Ga<sub>2</sub>B<sub>4</sub>N<sub>5</sub>As (space group P3m1, no. 156) was studied in revPBE+D3(BJ), where its DOS near E<sub>F</sub> (about ±0.4 eV) equals 0.183 states/eV per atom.

Within LDA, CeRu4P12 (space group Im-3) (at 8 GPa) (remark: without LO-TO splitting) is found to have a highest-frequency Γ mode without LO–TO splitting of 459 cm^-1.

Within RPBE, LaFePtSi<sub>2</sub> (space group I-4m2, no. 119) is found to have an atomic volume of 18 Å³/atom.

Within RPBE, lanthanum zirconate (La<sub>2</sub>Zr<sub>2</sub>O<sub>7</sub>) (space group Fd-3m, no. 227) (uniaxially strained by +1.5% along [001]) (remark: doubtful) is found to have a directionally averaged hole effective mass (harmonic mean) of 0.819 m_0.

Within GFN1-xTB (tight binding), LiW<sub>6</sub>Se<sub>8</sub> (space group R-3, no. 148) is found to have a lowest optical phonon frequency at Γ (imaginary shown as negative) of -83.82 cm^-1.

cristobalite-type AlPO4 (space group I-4) was studied in HSE06, where its calculated minimum direct energy gap equals 7.440 eV.

Sr2ZrRuO6 (space group P4/mbm) was studied in SevenNet-0 (machine-learned potential), where its E<sub>f</sub> equals -2.5 eV atom⁻¹.

Within r2SCAN, delta-tungsten mononitride ((0001) biaxial strain, ε = +2.4%) is found to have an atomic volume of 11 Å³/atom. Experiment gives unstrained WN (P-6m2) a volume of 10.23 Å³/atom (diffraction).